GGA-PBEsol predicts that SnGe5 (space group Pmm2, No. 25) has a density of states within about 0.4 eV of the Fermi energy of 0.068 states/eV per atom.
SevenNet-0 (machine-learned potential) predicts that the (110) face of ordered Mg0.5Hg0.5S (space group Pmc2_1, No. 26) (10.6 Å thick film) has an E_surf of 0.31 J/m2.
HSE gives the (100) surface of AgZn2GaS4 (space group I-42m) (11.0 Å film) an ionization potential of 6.82 eV.
BEEF-vdW predicts that a tantalum atom occupying a tungsten lattice site (TaW) (site 1 of 2) in ordered W0.8Mo0.2C (space group P-6m2, No. 187) (site fraction 1/16) has a density of states within about 0.4 eV of the Fermi energy of 0.210 states/eV per atom.
MACE-MPA-0 (machine-learned potential) gives ordered Mg0.5Zn0.5La (space group P4/mmm, No. 123) a minimum optical phonon frequency ω_min at the Γ point (imaginary modes negative) of 72.62 1/cm.
r²SCAN gives the (100) surface of BaRuIrAs2 (space group I-4m2) (4.1 Å film) an E_surf of 1.17 J/m2.
vdW-DF2 predicts that a freestanding sheet of SiSbTe3 (space group R-3, No. 148) (4-layer) has a calculated electronic band gap of 0.69 eV. Measurements on bulk SiSbTe3 (R-3) find a band gap of 0.6 eV (powder, optical absorption edge).
r²SCAN predicts that MoCoNi2 (space group I4/mmm, No. 139) has a density of states within about 0.4 eV of the Fermi energy of 1.067 states/eV per atom.
r²SCAN gives Sc5GeS5 (space group C2/m, No. 12) a shortest nearest-neighbor distance of 2.555 Å.
MACE-MPA-0 (machine-learned potential) gives Fe8Al5ZnGe2 (space group I4mm, No. 107) (distant pair) (remark: doubtful: it relaxed to a cell whose proportions differ from the given one's by over 8%) an E(pair) − E(isolated defects) of -0.176 eV.
GGA-PBEsol gives a neutral vacancy on the indium sublattice (VIn) in Pt6AgIn (space group P4/mmm, No. 123) (32-site supercell, all Δμ = 0 relative to the elemental phases) an E_f of 2.56 eV.
GGA-PBEsol predicts that a zinc atom occupying an iron lattice site (ZnFe) (site 2 of 5) in Fe5Co (space group P-3m1, No. 164) (10% Zn substitution) (remark: doubtful: it relaxed to a cell whose proportions differ from the given one's by over 8%) has a density of states within about 0.4 eV of the Fermi energy of 1.285 states/eV per atom, a spin polarization near the Fermi level of -0.34 %, a cell spin magnetic moment of 1.523 μB and a max. atomic spin moment ms of 1.077 μB.
MACE-MPA-0 (machine-learned potential) gives Mn7CrCo (space group Fmm2) a Hill shear modulus of 52.81 GPa, an isotropic Young's modulus in the Voigt–Reuss–Hill (VRH) scheme of 135.9 GPa, a Γ-point frequency of the computational cell's topmost phonon branch of 194.5 1/cm, a VRH Poisson's ratio of 0.287, an aggregate compressional wave velocity VP of 4.650 km/s and a shear sound speed (polycrystalline) of 2.541 km/s.
GAM predicts that the (100) surface of CaCoMnGe2 (space group I-4m2) (3.9 Å film) has a WF of 3.54 eV.
PET-MAD-S 1.6 (machine-learned potential) gives ordered ScAl1.5In0.5Te4 (space group C2/m, No. 12) a Hill shear modulus of 20.40 GPa, an isotropic Young's modulus in the Voigt–Reuss–Hill (VRH) scheme of 53.50 GPa, a Γ-point frequency of the computational cell's topmost phonon branch of 282.0 1/cm, a formation energy referenced to the Imma phases of ScIn2Te4 and ScAl2Te4 of 4.390 meV/atom, a VRH Poisson's ratio of 0.312 and an aggregate compressional wave velocity VP of 3.827 km/s.
GGA-PBEsol gives Zr substituting for Nb (15-fold site) in Nb6Zn7 (space group R-3m) (1 in 24) a density of states within about 0.4 eV of the Fermi energy of 0.670 states/eV per atom.